First-principles data

* GaCsAsH (#156): RPA@r2SCAN formation energy -0.5 eV per atom
* ordered Sr0.75Ca0.25Cl2 (#221): PET-OMat-S (machine-learned potential) formation energy -2.6 eV per atom
* PdYAs (#62): DFT-HSE06 (remark: doubtful: it includes the strain energy of another functional's geometry) formation energy -1.5 eV per atom
* BiSbS2F2 (#31): r2SCAN+D3(BJ) formation energy -1.4 eV per atom
* CdPbSb2 (I-42d): DFT-HSE06 formation energy 0.0 eV per atom
* Pd2V2C (#166): optB86b-vdW formation energy -0.4 eV per atom
* Cu4Zn2Al (I4/mmm): mBEEF (remark: doubtful: it includes the strain energy of another functional's geometry) formation energy -0.1 eV per atom
* Sn2Ru2LaY (#99): r2SCAN+SOC formation energy -0.6 eV per atom
* PbCsBr3 (#63): DFT-HSE06 formation energy -1.5 eV per atom
* InCr2 (#139): GAM formation energy 0.4 eV per atom
* YLu5O9 (#156): DFT-PBEsol formation energy -3.6 eV per atom
* ordered Ga0.5Al0.5P (#160): MS2 formation energy -0.6 eV per atom
* BiNa2OF5 (#107): DFT-HSE06 formation energy -2.0 eV per atom
* Co3RhRu2Ta2 (#12): DFT (LDA) formation energy -0.3 eV per atom
* Cd3HgSTe3 (#160): DFT (LDA) formation energy -0.3 eV per atom
* AuTa (#129): DFT-HSE06 (remark: doubtful: it includes the strain energy of another functional's geometry) formation energy -0.1 eV per atom
* Ag2NiSnS4 (Fmm2): BEEF-vdW formation energy -0.2 eV per atom
* WV3Si2 (#42): TM formation energy -0.5 eV per atom
* ordered In0.375Ga0.625P (#156): PET-OMat-S (machine-learned potential) formation energy -0.3 eV per atom
* BiCs2F6 (#164): mBEEF formation energy -2.6 eV per atom
* Hf2PdSb3 (P-4m2): rev-vdW-DF2 formation energy -0.5 eV per atom
* Al2In2Te3S3 (#8): BEEF-vdW formation energy -0.5 eV per atom
* ZnCu2ICl3 (#8): DFT (LDA) formation energy -0.7 eV per atom
* B4N2PAs (P3m1): PET-OMat-S (machine-learned potential) formation energy -0.1 eV per atom
* Cu2YMg (#194): DFT-PBEsol formation energy -0.2 eV per atom
* ScCuS2 (P3m1): SOGGA (remark: doubtful: it includes the strain energy of another functional's geometry) formation energy -1.3 eV per atom
* MoSe2 (Pa-3): DFT-r2SCAN formation energy -0.3 eV per atom; vs observed: MoSe2 (P63/mmc): formation enthalpy = -234.2 kJ/mol (powder, 298.15 K, fluorine-combustion calorimetry)
* Ag3Pt (#194): DFT (LDA) (remark: doubtful: it includes the strain energy of another functional's geometry) formation energy 0.1 eV per atom
* InCdCaNaBr6 (#146): DFT-PBEsol formation energy -1.4 eV per atom
* Fe5Ge (#164): DFT (LDA) formation energy -0.1 eV per atom
* Bi2LaO4Br (#123): r2SCAN+D3(BJ) formation energy -2.2 eV per atom
* Al2TeSeAt2 (#2): rVV10 formation energy -0.6 eV per atom